DFT results

Crystal	Symmetry	Theory	Remark	Result	lab value
Co₈Sn	I4/mmm	DFT (r2SCAN)	-	site magnetic moment (max.) 1.90 μ_B; μ_0M 1.55 T; spin polarization ratio at the Fermi energy (absolute value) 50 %; min(E_non-FM) − E_FM 149 meV per magnetic atom	-
brownmillerite La₂Co₂O₅	-	r2SCAN+U	-	site magnetic moment (max.) 2.51 μ_B; μ_0M 0.00 T; min(E_non-FM) − E_FM -56 meV per magnetic atom	-
Fe₇Te₆	Cmm2	DFT (r2SCAN)	the magnetic order is undecided	site magnetic moment (max.) 3.07 μ_B; μ_0M 0.00 T; spin polarization ratio at the Fermi energy (absolute value) 0.00 %; min(E_non-FM) − E_FM -112 meV per magnetic atom	-
Na3CaFe2(PO4)3	R-3c	r2SCAN+U	-	site magnetic moment (max.) 3.48 μ_B; μ_0M 0.00 T; min(E_non-FM) − E_FM -5 meV per magnetic atom	-
VWO₄	Cmmm	r2SCAN+U	-	site magnetic moment (max.) 1.55 μ_B; μ_0M 0.53 T; min(E_non-FM) − E_FM 2 meV per magnetic atom	-
HoCr6Ge4C	R-3m	DFT (r2SCAN)	4f moments left out	site magnetic moment (max.) 2.36 μ_B; μ_0M 0.39 T; spin polarization ratio at the Fermi energy (absolute value) 30 %; min(E_non-FM) − E_FM -56 meV per magnetic atom	-
Fe₂CrTi₂O₈	Pc	r2SCAN+U	the magnetic order is undecided	site magnetic moment (max.) 3.92 μ_B; μ_0M 0.26 T; min(E_non-FM) − E_FM -64 meV per magnetic atom	-
LiTiO₂	I4₁/amd	DFT (r2SCAN)	the magnetic order is undecided	site magnetic moment (max.) 0.29 μ_B; μ_0M 0.00 T; spin polarization ratio at the Fermi energy (absolute value) 0.00 %; min(E_non-FM) − E_FM -5 meV per magnetic atom	-
L10 NiPd	-	DFT (r2SCAN)	-	site magnetic moment (max.) 0.96 μ_B; μ_0M 0.55 T; spin polarization ratio at the Fermi energy (absolute value) 80 %; min(E_non-FM) − E_FM 59 meV per magnetic atom	-
CuPd₄O₅	Cccm	r2SCAN+U	-	site magnetic moment (max.) 0.64 μ_B; μ_0M 0.00 T; spin polarization ratio at the Fermi energy (absolute value) 0.00 %; min(E_non-FM) − E_FM -28.7 meV per magnetic atom	-
MgFeGe	P4/nmm	DFT (r2SCAN)	-	site magnetic moment (max.) 2.69 μ_B; μ_0M 0.61 T; spin polarization ratio at the Fermi energy (absolute value) 9 %; min(E_non-FM) − E_FM 6 meV per magnetic atom	-
Li3UF6	P21/m	r2SCAN+U	the magnetic order is undecided	site magnetic moment (max.) 2.56 μ_B; μ_0M 0.32 T; min(E_non-FM) − E_FM -1 meV per magnetic atom	-
1T-CrTe₂	-	DFT (r2SCAN)	the magnetic order is undecided	site magnetic moment (max.) 2.98 μ_B; μ_0M 0.37 T; spin polarization ratio at the Fermi energy (absolute value) 27 %; min(E_non-FM) − E_FM 2 meV per magnetic atom	saturation moment per atom 0.5667 μB
CuZn₂Sb₂O₈	C2/m	DFT (r2SCAN)	-	site magnetic moment (max.) 0.68 μ_B; μ_0M 0.00 T; min(E_non-FM) − E_FM -3 meV per magnetic atom	-
MnPt₅	Cmmm	DFT (r2SCAN)	the magnetic order is undecided	site magnetic moment (max.) 4.10 μ_B; μ_0M 0.66 T; spin polarization ratio at the Fermi energy (absolute value) 23 %; min(E_non-FM) − E_FM 3 meV per magnetic atom	-
BaCr2P2	I4/mmm	DFT (r2SCAN)	-	site magnetic moment (max.) 2.80 μ_B; μ_0M 0.00 T; spin polarization ratio at the Fermi energy (absolute value) 0.00 %; min(E_non-FM) − E_FM -129 meV per magnetic atom	-
Ta₂VWSe₆	P6₃22	DFT (r2SCAN)	the magnetic order is undecided	site magnetic moment (max.) 2.36 μ_B; μ_0M 0.00 T; min(E_non-FM) − E_FM -1 meV per magnetic atom	-
TcTe₂	C2/m	vdW-DF-cx	-	site magnetic moment (max.) 0.53 μ_B; μ_0M 0.00 T; spin polarization ratio at the Fermi energy (absolute value) 0.00 %; min(E_non-FM) − E_FM -12 meV per magnetic atom	-
ZnSc₂Mo₃N₆	P3m1	r2SCAN+rVV10	the magnetic order is undecided	site magnetic moment (max.) 0.14 μ_B; μ_0M 0.00 T; spin polarization ratio at the Fermi energy (absolute value) 0.00 %; min(E_non-FM) − E_FM 0.0 meV per magnetic atom	-
double perovskite Eu₂HoTaO₆	-	DFT (r2SCAN)	4f moments left out	site magnetic moment (max.) 6.65 μ_B; μ_0M 0.00 T; min(E_non-FM) − E_FM -3 meV per magnetic atom	-
V3N	P6322	DFT (r2SCAN)	the magnetic order is undecided	site magnetic moment (max.) 0.08 μ_B; μ_0M 0.09 T; spin polarization ratio at the Fermi energy (absolute value) 8 %; min(E_non-FM) − E_FM 1 meV per magnetic atom	-
Cs₃Pt	Pnma	DFT (r2SCAN)	the magnetic order is undecided	site magnetic moment (max.) 0.03 μ_B; μ_0M 0.03 T; spin polarization ratio at the Fermi energy (absolute value) 41 %	-
LiCa2NiH6	Fm-3m	DFT (r2SCAN)	-	site magnetic moment (max.) 0.51 μ_B; μ_0M 0.00 T; spin polarization ratio at the Fermi energy (absolute value) 0.00 %; min(E_non-FM) − E_FM -25.3 meV per magnetic atom	-
GdFeNi	Imma	DFT (r2SCAN)	-	site magnetic moment (max.) 7.40 μ_B; μ_0M 1.18 T; spin polarization ratio at the Fermi energy (absolute value) 68 %; min(E_non-FM) − E_FM -103 meV per magnetic atom	-